formula	symmetry	expt.	method	mean density of states in a window of roughly ±0.2 eV centred on E_F [states/eV per atom]	avg. Fermi velocity v_F [10⁵ m/s]	arithmetic mean of the Voigt and Reuss shear moduli [GPa]	VRH-averaged elastic modulus E [GPa]	VRH Poisson's ratio	polycrystalline longitudinal elastic wave velocity v_l [km s⁻¹]
CdSe (cadmium(II) selenide)	No. 225	CdSe (P63mc): shear modulus = 15.3 GPa, Young's modulus = 42.17 GPa (polycrystal, 295 K, from pulse-echo speeds of sound), Poisson's ratio = 0.38 (polycrystal, 295 K, from pulse-echo speeds of sound), longitudinal speed of sound = 3.57 km/s (single crystal, low temperature, resonant Brillouin scattering)	DFT-LDA	0.349	4.209	36.22	94.48	0.304	4.216